First-principles data

1. ZrPt$_2$NiGe$_4$ (No. 6), +1% uniaxial strain parallel to [010]: PET-OMat-S (machine-learned potential) volume per atom 17.1 Å³/atom
2. 19H-SiC, +4.5% uniaxial strain parallel to [0001]: Tersoff (force field) volume per atom 10.5 Å³/atom [measured: unstrained SiC (P3m1): volume = 10.34 Å³/atom (diffraction)]
3. Co$_3$Fe (No. 221): PBE volume per atom 11.2 Å³/atom
4. GaAl$_2$P$_3$ (No. 164): PBE volume per atom 16.6 Å³/atom
5. BaAg$_2$S$_2$ (No. 164): PBE volume per atom 24.6 Å³/atom [measured: volume = 23.97 Å³/atom (diffraction)]
6. CsCl-type PdIn: PW91 volume per atom 18.3 Å³/atom
7. CaMgTe$_2$Se$_8$ (No. 82), 8 GPa: PET-MAD-S 1.6 (machine-learned potential) volume per atom 23.3 Å³/atom
8. Ga3AlPAs3 (Amm2), +0.8% uniaxial strain along [010]: PBE volume per atom 23.1 Å³/atom
9. Nb4S5Se3 (P3m1), +2% biaxial strain in the (0001) plane: PBE+D3(BJ) volume per atom 20.3 Å³/atom
10. B2 LuAu, +2% (001) biaxial strain: SevenNet-0 (machine-learned potential) volume per atom 22.3 Å³/atom [measured: unstrained LuAu (Pm-3m): volume = 21.35 Å³/atom (diffraction)]
11. MgGeO$_2$ (No. 38), 10 GPa: LDA volume per atom 10.4 Å³/atom
12. SrRuO3 (I4/mcm): PBE volume per atom 12.4 Å³/atom [measured: SrRuO3 (Pnma): volume = 12.08 Å³/atom (diffraction)]
13. 1T-TiSe$_2$: PBE+D3(BJ) volume per atom 20.5 Å³/atom [measured: volume = 21.60 Å³/atom (diffraction)]
14. Hg$_2$CrO$_3$ (No. 15): PBE+U volume per atom 14.9 Å³/atom
15. CdP$_2$ (No. 98): PET-MAD-S 1.6 (machine-learned potential) volume per atom 22.6 Å³/atom [measured: CdP2 (Pna21): volume = 23.07 Å³/atom (diffraction)]
16. MoRu (P-6m2), +1.2% biaxial strain in the (0001) plane: LDA volume per atom 14.3 Å³/atom
17. Hf$_5$CN$_4$ (No. 166), -0.8% (0001) biaxial strain: PBE volume per atom 11.7 Å³/atom
18. CrB-type HfAl (No. 63), 15 GPa: PET-OMAD-S (machine-learned potential) volume per atom 16.6 Å³/atom
19. Hf2Ti3N5 (R-3m), +1% biaxial strain in the (0001) plane: PET-OMat-S (machine-learned potential) volume per atom 10.6 Å³/atom
20. Ca4SnPbO8 (P2/m), -2% biaxial strain in the (100) plane: PET-OMAD-S (machine-learned potential) volume per atom 12.9 Å³/atom
21. TlLuS$_2$ (No. 166), +2% uniaxial strain parallel to [0001]: PBEsol volume per atom 24.2 Å³/atom
22. AlSb (No. 166), 8 GPa: LDA volume per atom 19.8 Å³/atom [measured: AlSb (F-43m) at ambient pressure: volume = 28.86 Å³/atom (diffraction)]
23. cubic perovskite BaZrO$_3$, +0.8% (110) biaxial strain: PET-OMAD-S (machine-learned potential) volume per atom 14.8 Å³/atom [measured: unstrained BaZrO3 (Pm-3m): volume = 14.73 Å³/atom (diffraction)]
24. hexagonal Fe$_2$Ge: PBEsol volume per atom 11.8 Å³/atom
25. In5P3As2 (Cm), -1.2% uniaxial strain along [010]: PET-OMAD-S (machine-learned potential) volume per atom 26.3 Å³/atom
26. Co$_7$Hg$_5$C$_3$ (No. 51): PBE volume per atom 13.2 Å³/atom
27. wurtzite SiGe (P63mc), +3% biaxial strain in the (0001) plane: SCAN volume per atom 22.2 Å³/atom
28. Sn$_2$SiGe$_3$N$_8$ (No. 8): AM05 volume per atom 11.0 Å³/atom
29. WCrAlC (No. 186): MACE-MPA-0 (machine-learned potential) volume per atom 12.4 Å³/atom
30. GeSiO$_4$ (No. 14), -2.4% (010) biaxial strain: PBE volume per atom 8.7 Å³/atom
31. chalcopyrite CdSnSb$_2$: PBE+D3(BJ) volume per atom 34.6 Å³/atom
32. Cd$_8$S$_2$Se$_3$Te$_3$ (No. 6): PBEsol volume per atom 29.0 Å³/atom